| Crystal | Symmetry | Case | Functional | Remark | Result | experiment |
|---|---|---|---|---|---|---|
| CaZrN2O8 | P-3 | - | MACE-MPA-0 (machine-learned potential) | without LO-TO splitting | highest phonon wavenumber at q = 0 (without LO–TO splitting) 947 cm-1 | - |
| monoclinic C26H16O2 | P21/c | at 0.5 gigapascals | HSE06+D3 | - | lattice constant a 17.55 Å; b 7.329 Å; c lattice constant 6.553 Å; density 1.438 g cm⁻³; avg. NN distance rNN 1.162 Å; minimum distance from H to its nearest neighbors 1.077 Å | C26H16O2 (P21/c): a = 17.914, b = 7.661, c = 6.658 Å (single crystal, 296 K, single-crystal X-ray diffraction, on the paper's own axes) |
| hexagonal LuScZr6 | P-6m2 | - | PET-OMat-S (machine-learned potential) | - | formation energy per atom 0.0 eV per atom | - |
| tetragonal As5Cu4U2 | I4/mmm | - | PET-OMat-S (machine-learned potential) | - | formation energy per atom -0.4 eV per atom | - |
| tetragonal Mo8Nb | I4/mmm | (001) biaxial strain, ε∥ = +1%, ε⊥ = 0 | DFT-HSE06 | - | near-Fermi-level density of states (DOS, window half-width ≈ 0.2 eV) 0.407 states/eV per atom | - |
| rhombohedral CuF6La | R-3m | - | BLYP | doubtful | formation energy per atom -2.9 eV per atom | - |
| hexagonal CoFe3Nb2 | P63/mmc | - | GAM | doubtful | mean atomic volume 14 Å³/atom | - |
| monoclinic O4Sn3 | P21/c | uniaxial ε_[001] = +1.5%, ε⊥ = 0 | DFT-HSE06 | - | computed band gap Eg 2.5 eV | O4Sn3 (P21/c): band gap 2.46 eV (powder, nanostructure, UV-vis diffuse reflectance) |
| PtV2S6 | C2/m | -1% uniaxial strain along [010] | HSE06+D3(BJ) | - | computed band gap Eg 0.0 eV | - |
| trigonal Ba2O9PbScTi2 | P-3m1 | - | mBEEF | - | formation energy per atom -3.0 eV per atom | - |
| tetragonal Al2CoFe | P4/mmm | - | DFT-r2SCAN | doubtful: it relaxed to a cell whose proportions differ from the given one's by over 8% | formation energy per atom -0.4 eV per atom | - |
| InAlB2As4 | I-42m | - | DFT-r2SCAN | - | formation energy per atom 0.0 eV per atom | - |
| V6NiP | P-3 | - | DFT-PBEsol | - | computed band gap Eg 0.0 eV | - |
| monoclinic Al5Ni3Pt2 | C2/m | (001) biaxial strain, ε∥ = +3%, ε⊥ = 0 | DFT-PBEsol | - | computed band gap Eg 0.0 eV | - |
| Pd2Pt2Si | Cmmm | - | DFT-r2SCAN | - | mean atomic volume 15 Å³/atom | - |
| NiAs-type CrTe | P63/mmc | - | DFT-PBEsol | - | mean atomic volume 21 Å³/atom | volume 21.31 Å³/atom (diffraction) |
| tetragonal Au4FeGa2Mn | P4/mmm | - | DFT (LDA) | - | lowest optical-branch frequency at the BZ center (negative for an imaginary mode) -31.84 cm-1 | - |
| rhombohedral AlCuSe2 | R3m | - | PBE0 | - | computed band gap Eg 0.9 eV | AlCuSe2 (I-42d): band gap 2.6 eV |
| trigonal BaS3Ti | P3m1 | - | DFT-PBEsol | - | B0 67 GPa | BaS3Ti (P63/mmc): bulk modulus 55.4 GPa (powder, synchrotron XRD in a diamond anvil cell) |
| orthorhombic NiSe2 | Pbca | - | DFT-HSE06 | doubtful: it includes the strain energy of another functional's geometry | relative energy (pyrite phase = 0) -0.580 meV atom⁻¹ | - |
| orthorhombic Cu3Ni2 | Immm | - | AM05+SOC | - | magnetic moment per atom 0.1 μB per atom | - |
| Sc2Cu2Ga | P4/mbm | -1.2% uniaxial strain along [110] | DFT-r2SCAN | - | mean atomic volume 17 Å³/atom | - |
| tetragonal AlAsS4 | I-4 | - | DFT-HSE06 | - | B0 21 GPa | - |
| monoclinic Li2MgS2SiTe2 | C2 | - | PET-OMat-S (machine-learned potential) | - | formation energy per atom -0.9 eV per atom | - |
| cubic Hf4MnTa4Ti7 | P-43m | - | DFT-HSE06 | - | computed band gap Eg 0.0 eV | - |
| tetragonal ordered ZnSe0.2Te0.8 | I-4m2 | - | SevenNet-l3i5 (machine-learned potential) | - | formation energy per atom -0.5 eV per atom | - |
| tetragonal Al3Fe2Pt | P4/mmm | -1% uniaxial deformation along [100] | DFT-r2SCAN | - | near-Fermi-level density of states (DOS, window half-width ≈ 0.2 eV) 0.559 states/eV per atom; spin polarization near EF -50.67 %; highest spin magnetic moment among all atomic sites 0.318 μ_B | - |
| orthorhombic AuRbSe | Cmcm | (001) biaxial strain, ε∥ = +2%, ε⊥ = 0 | DFT-PBEsol | - | static dielectric constant 9 | - |
| trigonal Co2PdSi2 | P3m1 | - | PET-OMat-S (machine-learned potential) | - | lowest optical-branch frequency at the BZ center (negative for an imaginary mode) 85.05 cm-1 | - |
| monoclinic Co4NiPd5 | P2/m | - | DFT-PBEsol | - | magnetic moment per atom 1.0 μB per atom | - |
| monoclinic Cd2MgPb3Sc6 | C2/m | - | mBEEF | - | near-Fermi-level density of states (DOS, window half-width ≈ 0.4 eV) 0.912 states/eV per atom | - |
| rhombohedral Au2CuSn | R3m | - | DFT-PBEsol | without LO-TO splitting | highest phonon wavenumber at q = 0 (without LO–TO splitting) 188 cm-1 | - |